## GaAl4P4As (I-4)
r2SCAN+D3(BJ)-ATM+SOC results
calculated widest gap near the Fermi level: 1.856 eV
calculated gap between filled and empty levels: 1.856 eV

## lithium hexafluorotitanate (P-31m), neutral missing Li atom (V_Li), cell size N_atoms = 27
M05-2X results
calculated widest gap near the Fermi level: 7.670 eV
calculated gap between filled and empty levels: 0.000 eV
net spin moment of the cell: 1 μB
largest spin moment on one atom: 0.175 μB

## GdWO4Cl (C2/m)
HISS results
calculated widest gap near the Fermi level: 5.074 eV
calculated gap between filled and empty levels: 5.074 eV
largest spin moment on one atom: 6.939 μB

## ZnIn6SiN8 (P-42m)
HSE06 results
calculated widest gap near the Fermi level: 0.938 eV
calculated gap between filled and empty levels: 0.938 eV

## ZrSe3 (P21/m)
rev-vdW-DF2 results
calculated widest gap near the Fermi level: 0.357 eV
calculated gap between filled and empty levels: 0.357 eV
measured: optical gap 1.25 eV (ZrSe3 type)

## NaSrCuF6 (P312)
PBEsol results
calculated widest gap near the Fermi level: 4.649 eV
calculated gap between filled and empty levels: 1.153 eV

## Ga2AlN3 (C222_1)
PBEsol results
calculated widest gap near the Fermi level: 2.445 eV
calculated gap between filled and empty levels: 2.445 eV
measured: Ga2AlN3 (alloy, P63mc): band gap 4.09 eV (film, photoluminescence peak)

## CuGaSnSe4 (I-4), Hg substituting for Ga, 1 in 5
optPBE-vdW results
calculated widest gap near the Fermi level: 0.247 eV
calculated gap between filled and empty levels: 0.000 eV
measured: undoped CuGaSnSe4 (tetragonal): band gap 1.42 eV

## GaAlSb2 (Pmm2), Pb substituting for Ga (site 3 of 3), 1 in 6
HSE06 results
calculated widest gap near the Fermi level: 0.462 eV
calculated gap between filled and empty levels: 0.000 eV

## CsLi2BaBr5 (P4/mmm)
PBEsol+SOC results
calculated widest gap near the Fermi level: 4.156 eV
calculated gap between filled and empty levels: 4.156 eV

## ordered PdSe0.5S1.5 (Pc)
HSE06 results
calculated widest gap near the Fermi level: 0.861 eV
calculated gap between filled and empty levels: 0.861 eV

## LiNbO3-type zinc metatitanate, Pd replacing Ti (Pd_Ti), 1 in every 8 substituted
r2SCAN+rVV10 results
calculated widest gap near the Fermi level: 1.885 eV
calculated gap between filled and empty levels: 1.885 eV
measured: undoped ZnTiO3 (R-3): band gap 3.1 eV

## antifluorite dilithium oxide, Sn replacing Li (Sn_Li), 1 in every 16 substituted
B3LYP results
remark: doubtful
calculated widest gap near the Fermi level: 1.323 eV
measured: undoped Li2O (Fm-3m): band gap 8.0 eV (single crystal)

## Fr4TlF5 (I4), O substituting for F (5-fold site), 1 in 15
r²SCAN results
calculated widest gap near the Fermi level: 3.086 eV
calculated gap between filled and empty levels: 1.443 eV

## ordered Sc0.25In0.375Ga0.375N (Cm), neutral missing Sc atom (V_Sc) (site 2 of 2), cell size N_atoms = 32
HSE06 results
remark: doubtful: the cell, or its vacuum, may be too small for this result
calculated widest gap near the Fermi level: 1.547 eV
calculated gap between filled and empty levels: 1.547 eV
net spin moment of the cell: 1 μB
largest spin moment on one atom: 0.707 μB

## geikielite (magnesium titanium trioxide) (R-3), Ge replacing O (Ge_O), 1 in every 24 substituted
MN15 results
remark: doubtful
calculated widest gap near the Fermi level: 3.428 eV
measured: undoped MgTiO3 (geikielite, R-3): band gap 3.7 eV

## PdGeS3 (C2/m)
HISS+SOC results
calculated widest gap near the Fermi level: 2.754 eV
calculated gap between filled and empty levels: 2.754 eV

## ZrP2O6F2 (P-3), neutral F interstitial, 33-atom cell
HSE06+D3(BJ) results
remark: doubtful
calculated widest gap near the Fermi level: 5.837 eV
net spin moment of the cell: 1 μB

## Mg3Nb6O11 (P-3m1), Ge substituting for Mg (6-fold site), 1 in 6
r2SCAN0 results
calculated widest gap near the Fermi level: 2.276 eV
calculated gap between filled and empty levels: 2.276 eV

## SrTlSCl (R3m), neutral S vacancy, 28-atom cell
HSEsol results
calculated widest gap near the Fermi level: 1.993 eV
calculated gap between filled and empty levels: 1.272 eV

## B-tantalum(V) oxide (C2/c)
PBE0 results
calculated widest gap near the Fermi level: 5.491 eV
calculated gap between filled and empty levels: 5.491 eV
measured: Ta2O5 (phase not stated): band gap 3.9 eV

## Ba4MnTaO8 (Cmmm), neutral H interstitial (H_i), cell size N_atoms = 28
mBEEF results
calculated widest gap near the Fermi level: 0.677 eV
calculated gap between filled and empty levels: 0.677 eV

## In2GaN3 (Cc), neutral O interstitial (O_i), cell size N_atoms = 36
PBEsol0 results
calculated widest gap near the Fermi level: 2.021 eV
calculated gap between filled and empty levels: 2.021 eV

## Ag2CdSiS4 (Pmn21)
HISS results
calculated widest gap near the Fermi level: 2.742 eV
calculated gap between filled and empty levels: 2.742 eV
measured: band gap 2.56 eV (powder, diffuse reflectance)